Calculated properties

formula	space group	case	method	remark	result	measured
ordered Sc$_{0.625}$Al$_{0.375}$N	P-6m2	-	hybrid DFT (HSE06)	-	calculated widest gap near the Fermi level 2.487 eV; calculated gap between filled and empty levels 2.487 eV	-
BiTeCl (bismuth telluride chloride)	P6$_{3}$mc	Sb replacing Te (Sb$_{\mathrm{Te}}$), (0001) biaxial strain ε$_{∥}$ = +4.5% (ordered-cell indexing), 12.5% Sb	hybrid DFT (HSE06)	-	calculated widest gap near the Fermi level 0.651 eV; calculated gap between filled and empty levels 0.232 eV; largest spin moment on one atom 0.269 μB	BiTeCl (P63mc): band gap = 0.77 eV (an absorption edge that doping may raise slightly, at 5 K, by infrared transmission, on thin flakes)
Zr$_{3}$GeO$_{8}$	I-42m	-	AM05	-	calculated widest gap near the Fermi level 4.006 eV; calculated gap between filled and empty levels 4.006 eV	-
In3Al5P8	Cm	Ga substituting for Al (site 4 of 5), 1 in 10	DFT (r2SCAN)	-	calculated widest gap near the Fermi level 1.795 eV; calculated gap between filled and empty levels 1.795 eV	-
ordered In$_{0.25}$Ga$_{0.75}$S	P3m1	As replacing S (As$_{\mathrm{S}}$) (site 2 of 4), on 1 of 16 sublattice sites	hybrid DFT (HSE06)	-	calculated widest gap near the Fermi level 1.256 eV; calculated gap between filled and empty levels 0.078 eV; net spin moment of the cell 0.998 μB; largest spin moment on one atom 0.215 μB	-
Bi$_{3}$SbSeSTe$_{4}$	-	neutral Sb-on-Bi antisite (Sb$_{\mathrm{Bi}}$) (next to 1 Se and 5 Te) in a sheet, 20-atom simulation cell	hybrid DFT (HSE06)	-	calculated widest gap near the Fermi level 1.231 eV; calculated gap between filled and empty levels 1.231 eV	-
GeSi$_{2}$N$_{4}$	P2$_{1}$/m	-	HSE06@PBE	-	calculated widest gap near the Fermi level 5.097 eV; calculated gap between filled and empty levels 5.097 eV	-
Al2PAs	Cm	under -3.6% of biaxial strain in the (11-20) plane ({110} on the underlying cubic axes)	DFT (LDA)	-	calculated widest gap near the Fermi level 0.736 eV; calculated gap between filled and empty levels 0.736 eV	-
GeSiN2O	Cm	-	DFT (PBEsol)	-	calculated widest gap near the Fermi level 3.360 eV; calculated gap between filled and empty levels 3.360 eV	-
SnSi5C6	Cm	neutral C interstitial, 24-atom cell	DFT (r2SCAN)	-	calculated widest gap near the Fermi level 0.509 eV; calculated gap between filled and empty levels 0.156 eV	-
ScGaAl2N4	Pm	Hf substituting for Sc, under +3% of biaxial strain in the (010) plane ({11-20} on the underlying hexagonal axes), 1 in 4	DFT (PBE)	-	calculated widest gap near the Fermi level 2.724 eV; calculated gap between filled and empty levels 0.000 eV	-
GeC$_{7}$	P-43m	Si replacing Ge (Si$_{\mathrm{Ge}}$), on 1 of 8 sublattice sites	HSE06@PBE	-	calculated widest gap near the Fermi level 3.534 eV; calculated gap between filled and empty levels 3.534 eV	-
SrSiO$_{3}$ (strontium metasilicate)	Pm-3m	neutral native O interstitial (O$_{\mathrm{i}}$), 40-atom simulation cell	WC	-	calculated widest gap near the Fermi level 3.381 eV; calculated gap between filled and empty levels 3.381 eV	-
GaAlN2	R-3m	neutral Al vacancy, 32-atom cell	DFT (PBEsol)	doubtful: the moment doesn't fit the electron count, so bands are partly filled on this k-mesh	calculated widest gap near the Fermi level 1.710 eV; calculated gap between filled and empty levels 0.000 eV	-
ordered Na$_{0.8}$Li$_{0.2}$F	R-3m	neutral Li-on-Na antisite (Li$_{\mathrm{Na}}$) (site 2 of 2), 30-atom simulation cell	HSE06@PBE	-	calculated widest gap near the Fermi level 8.621 eV; calculated gap between filled and empty levels 8.621 eV	-
tetragonal potassium hydrogen fluoride	-	S replacing F (S$_{\mathrm{F}}$), on 1 of 16 sublattice sites	HSE03	-	calculated widest gap near the Fermi level 3.728 eV; calculated gap between filled and empty levels 1.907 eV; net spin moment of the cell 1 μB; largest spin moment on one atom 0.214 μB	-
wolframite-type scandium orthotantalate	-	neutral O vacancy (V$_{\mathrm{O}}$) (next to 2 Sc and 1 Ta), 24-atom simulation cell	hybrid DFT (HSE06)	-	calculated widest gap near the Fermi level 3.481 eV; calculated gap between filled and empty levels 1.932 eV	-
SbSeI (antimony selenide iodide)	Pnma	-	PBE+D3(BJ)	-	calculated widest gap near the Fermi level 1.310 eV; calculated gap between filled and empty levels 1.310 eV	band gap = 1.7 eV (powder, diffuse reflectance)
ScGa$_{2}$AlN$_{4}$	P-42m	neutral Al-on-Sc antisite (Al$_{\mathrm{Sc}}$), 32-atom simulation cell	DFT (PBEsol)	-	calculated widest gap near the Fermi level 2.542 eV; calculated gap between filled and empty levels 2.542 eV	-
WMoS4	P-6m2	-	r2SCAN+D3(BJ)-ATM	-	calculated widest gap near the Fermi level 0.992 eV; calculated gap between filled and empty levels 0.992 eV	WMoS4 (alloy, P63/mmc): band gap = 1.4 eV (photoluminescence at ambient conditions)
ScAlIn$_{2}$N$_{4}$	P2/m	Sn replacing In (Sn$_{\mathrm{In}}$) (site 2 of 2), -1% biaxial strain in the (001) plane (indexed on the ordered cell), 1 in 8	DFT (r2SCAN)	-	calculated widest gap near the Fermi level 1.513 eV; calculated gap between filled and empty levels 0.000 eV	-
KLaHf$_{2}$O$_{6}$	I-42m	Na replacing K (Na$_{\mathrm{K}}$), on 1 of 4 sublattice sites	DFT (r2SCAN)	-	calculated widest gap near the Fermi level 4.590 eV; calculated gap between filled and empty levels 4.590 eV	-
monoclinic Li$_{2}$MnO$_{3}$	-	-	hybrid DFT (HSE06)	-	calculated widest gap near the Fermi level 4.084 eV; calculated gap between filled and empty levels 4.084 eV; largest spin moment on one atom 2.873 μB	optical gap = 2.03 eV (roughly, at an unstated temperature, from the optical absorption edge), ordered moment = 2.29 μB (for Mn, roughly, at 10 K, by neutron diffraction, on a single crystal)
ordered WSe$_{1.25}$Te$_{0.75}$	Pm	neutral Te vacancy (V$_{\mathrm{Te}}$) (site 2 of 3), 24-atom simulation cell	DFT (LDA)	-	calculated widest gap near the Fermi level 0.389 eV; calculated gap between filled and empty levels 0.389 eV	-
Sc$_{3}$In$_{2}$GaN$_{6}$	P3m1	Ge replacing In (Ge$_{\mathrm{In}}$) (site 1 of 2), on 1 of 6 sublattice sites	DFT (PBEsol)	-	calculated widest gap near the Fermi level 0.598 eV; calculated gap between filled and empty levels 0.000 eV	-
cuprite (dicopper oxide)	-	-	r2SCAN+D3(BJ)	-	calculated widest gap near the Fermi level 0.812 eV; calculated gap between filled and empty levels 0.812 eV	band gap = 2.17 eV (cuprite)
SnGe$_{2}$SiO$_{8}$	C2/m	-	DFT (PBE)	-	calculated widest gap near the Fermi level 2.031 eV; calculated gap between filled and empty levels 2.031 eV	-
LiAlS$_{2}$ (lithium aluminum disulfide)	R3m	Pb replacing Al (Pb$_{\mathrm{Al}}$), on 1 of 7 sublattice sites	PW91	-	calculated widest gap near the Fermi level 1.802 eV; calculated gap between filled and empty levels 0.000 eV	-
Sc$_{2}$InGaN$_{4}$	I4/mmm	-	hybrid DFT (HSE06)	-	calculated widest gap near the Fermi level 1.222 eV; calculated gap between filled and empty levels 1.222 eV	-
SnSi5	I-4m2	Bi substituting for Sn, 1 in 5	DFT (PBEsol)	-	calculated widest gap near the Fermi level 0.224 eV; calculated gap between filled and empty levels 0.000 eV	-
MgZn$_{5}$O$_{6}$	P3m1	neutral O vacancy (V$_{\mathrm{O}}$) (site 2 of 6), 36-atom simulation cell	DFT (r2SCAN)	-	calculated widest gap near the Fermi level 1.665 eV; calculated gap between filled and empty levels 1.665 eV	-
Ge$_{3}$N$_{4}$ (germanium(IV) nitride)	I-43d	C replacing N (C$_{\mathrm{N}}$), on 1 of 16 sublattice sites	optB88-vdW	-	calculated widest gap near the Fermi level 0.796 eV; calculated gap between filled and empty levels 0.796 eV	-